HfWO4 (Pmn2_1), (001) biaxial strain, ε = -1.2%; PBE; average volume per atom: 12.1 Å^3/atom
anhydrite (CaSO4) (Cmcm), (001) biaxial strain, ε = -2.4%; PBEsol; longest Ca bond length in the first coordination shell: 2.451 Å; εzz (z normal to the (001) plane): 0.779 %
ordered CdZr0.5Ti0.5O3 (P4/mmm); MACE-MPA-0 (machine-learned potential); average volume per atom: 13.1 Å^3/atom
ordered Rb0.2Cs0.8I0.6Br0.4 (P4/mmm); PBEsol; average volume per atom: 41.9 Å^3/atom
Sb4Bi3Br3 (C2/m), pressurized to 4 GPa; PBE; average volume per atom: 30.1 Å^3/atom
Ag3Cu2PdSn2 (R3m); PBEsol; ρ: 10.02 g/cm³; mean distance to the closest neighbouring atom: 2.749 Å; unit-cell parameter a: 4.525 Å; c-axis length: 22.28 Å; average distance from the Pd site to its 8 nearest neighbors: 2.776 Å
β-ZrNCl, (0001) biaxial strain, ε = -4.5%; rev-vdW-DF2; directionally averaged hole effective mass (harmonic mean): 0.760 m0; energy difference ΔE with respect to the unstrained lattice: 59.48 meV atom⁻¹; mean in-plane stress σ∥ (positive = tensile): -12.95 GPa
Ba2SrO3 (P-3m1), at 2 GPa; PBE; unit-cell parameter a: 3.837 Å; c-axis length: 9.436 Å; ρ: 5.663 g/cm³; mean distance to the closest neighbouring atom: 2.699 Å; min. O–1NN distance: 2.642 Å; longest O bond length in the first coordination shell: 2.756 Å
WSSe, two-dimensional structure, both in-plane lattice constants changed by -2.4%; r2SCAN (remark: doubtful); electron affinity χ: 3.98 eV
InAlO3 (R3c), uniaxial strain ∥ [1-100]: -0.75%; PBEsol; average transverse strain: 0.227 %
Na2O (P6_3/mmc); PBE; average volume per atom: 13.7 Å^3/atom [lab value: Na2O (Fm-3m): volume = 14.25 Å³/atom (diffraction)]
YRu2P2 (I4/mmm); PBE; ρ: 7.453 g/cm³; mean distance to the closest neighbouring atom: 2.502 Å; unit-cell parameter a: 4.049 Å; c-axis length: 9.594 Å; average distance from the Y site to its 16 nearest neighbors: 3.122 Å
Al2ZrO5 (Cmcm), (001) biaxial strain, ε = +3%; PBEsol; directionally averaged hole effective mass (harmonic mean): 1.090 m0; energy difference ΔE with respect to the unstrained lattice: 18.27 meV atom⁻¹; mean in-plane stress σ∥ (positive = tensile): 8.557 GPa
HfTi2VO8 (Pm), +0.8% uniaxial strain along [100]; r2SCAN; unit-cell parameter a: 4.651 Å; lattice constant b: 3.040 Å; c-axis length: 9.200 Å; ρ: 5.785 g/cm³; mean distance to the closest neighbouring atom: 1.918 Å; min. O–1NN distance: 1.799 Å
PbSn5O6 (P4mm), (001) biaxial strain, ε = +3%; rev-vdW-DF2; mean in-plane stress σ∥ (positive = tensile): 4.097 GPa
Na4ZrCO6 (C2), (010) biaxial strain, ε = +3%; PBE; CBM effective mass: 0.59 m0